At the SCAN level, trigonal NaLi₂YP₂ [P3̄m1] (constrained to the NaLi₂YAs₂ lattice) shows a calculated direct band gap of 1.762 eV.

According to HSE06, cubic HgZn₃S₄ [P4̄3m] has a calculated direct band gap of 2.408 eV.

According to mTASK, monoclinic Sr₂SnI₆ [C2/m] has a calculated direct band gap of 3.642 eV.

At the r2SCANh level, monoclinic AgNCO [P2₁/m] shows a calculated direct band gap of 4.301 eV.

At the TASK level, monoclinic Zr₂S₃Se [Pm] shows a calculated direct band gap of 1.687 eV.

According to DSH, 3R-WS₂ [R3m] (uniaxially strained by +3.6% along [112̄0], zero transverse strain) has a calculated direct band gap of 2.120 eV. In experiments on unstrained WS2 (3R, R3m), the smallest direct gap is 2.06 eV (77 K, A exciton transition energy, exciton binding not added).

According to DD-r2SCANH, monoclinic Sc₂S₃ [C2/m] (uniaxial [010] strain of -1.5%) has a calculated direct band gap of 2.494 eV. Measurements on unstrained Sc2S3 (Fddd) find a band gap of 2.8 eV.

At the MS2 level, hexagonal MoN₂ [P6̄m2] (at 5 gigapascals) shows a calculated direct band gap of 1.254 eV.

At the HSE06 level, orthorhombic SrCO₃ [Imm2] shows a calculated direct band gap of 6.660 eV.

At the HSE06+D3(BJ) level, monoclinic CdSbI [P2₁/m] shows a calculated direct band gap of 0.803 eV and a hole effective mass m_h* harmonically averaged over directions of 0.255 m_e.

At the HSE06 level, orthorhombic CaB₂O₄ [Cccm] shows a calculated direct band gap of 7.357 eV.

At the TASK level, alpha-AgGaO2 [R-3m] shows a calculated direct band gap of 2.913 eV. Experiment gives AgGaO2 (Pna21) a band gap of 2.19 eV (powder).

According to TASK, monoclinic CdN₆ [C2] has a calculated direct band gap of 3.315 eV.

At the DD-r2SCANH level, monoclinic YO₂ [C2/m] shows a calculated direct band gap of 7.069 eV.

At the r2SCAN0 level, NaTlSe2 [R3m] (on the lattice of NaInSe2) shows a calculated direct band gap of 1.695 eV.

According to HSE06, alpha-CdP₂ (uniaxial [010] strain of -1.5%) has a calculated direct band gap of 2.481 eV. When unstrained CdP2 (P43212) is measured, the band gap is 2.02 eV (single crystal, 293 K).

According to HSE06+D3(BJ), HfSSe [P3m1] (-4.5% biaxial strain in the (0001) plane, other dimensions held) has a calculated direct band gap of 1.881 eV.

According to BEEF-vdW, rock-salt GaN [Fm-3m] (+2% uniaxial strain along [001], other dimensions held) has a calculated direct band gap of 1.931 eV. When unstrained GaN (P63mc) is measured, the band gap is 3.39 eV (bulk).

At the HSE06 level, monoclinic Cd₃In₂GaP₃Se₃ [Cm] ((010) in-plane biaxial strain of +1.6%, no out-of-plane cell relaxation) shows a calculated direct band gap of 1.202 eV, an energy relative to the unstrained structure of 5.909 meV atom⁻¹ and a half-trace of the in-plane stress tensor (compression negative) of 2.189 GPa.

At the r2SCAN level, rhombohedral HgZnTe₂ [R3m] shows a calculated direct band gap of 0.258 eV.

According to HSE06, monoclinic KNaZnS₂ [C2/c] has a calculated direct band gap of 3.416 eV, a hole effective mass m_h* harmonically averaged over directions of 1.206 m_e, a polycrystalline shear modulus in the Voigt-Reuss-Hill approximation of 7.33 GPa, a Young's modulus E in the Hill approximation of 20.29 GPa, a Poisson's ratio (Voigt–Reuss–Hill average) of 0.384 and an isotropic aggregate V_P of 3.900 km s⁻¹.

According to r2SCAN, hexagonal CsAgSe [P6₃/mmc] has a calculated direct band gap of 0.684 eV.

According to HSE06, tetragonal GaAl₃P₂Sb₂ [P4̄m2] has a calculated direct band gap of 1.420 eV.

According to HSE06, rhombohedral CuBr₃ [R3̄m] has a calculated direct band gap of 0.894 eV.

At the DD-r2SCANH level, orthorhombic AcBr₂I [Cmcm] shows a calculated direct band gap of 4.741 eV.

At the HSE06 level, orthorhombic tridymite (SiO₂) [C222₁] shows a calculated direct band gap of 7.408 eV. When SiO2 (P42/mnm) is measured, the optical gap is 8.75 eV (single crystal, 290 K, optical absorption threshold).

At the evGW0@r2SCAN level, CsScCdBr6 [P312] (on the lattice of CsScCdCl6) shows a calculated direct band gap of 6.333 eV.

At the HSE06 level, YGaAl2N4 [Pmm2] (+3.6% uniaxial strain along [010], other dimensions held) shows a calculated direct band gap of 3.504 eV, an energy relative to the unstrained structure of 14.29 meV atom⁻¹ and a uniaxial stress σ (positive in tension) of 10.03 GPa.

According to HSEsol, monoclinic Cs₂TeBr₄I₂ [C2/m] has a calculated direct band gap of 2.510 eV.

According to r2SCAN+D3(BJ), rhombohedral Sb₂Se₂Te [R3m] (uniaxial [0001] strain of +1%) has a calculated direct band gap of 0.568 eV.

At the HSE06 level, Ga2AlBN4 [P-42m] (+1.5% biaxial strain in the (001) plane) shows a calculated direct band gap of 4.196 eV.

At the GW (G₀W₀@PBE) level, tetragonal Li₂SiN₂ [I4/mmm] (constrained to the Li₂CN₂ lattice) shows a calculated direct band gap of 2.907 eV.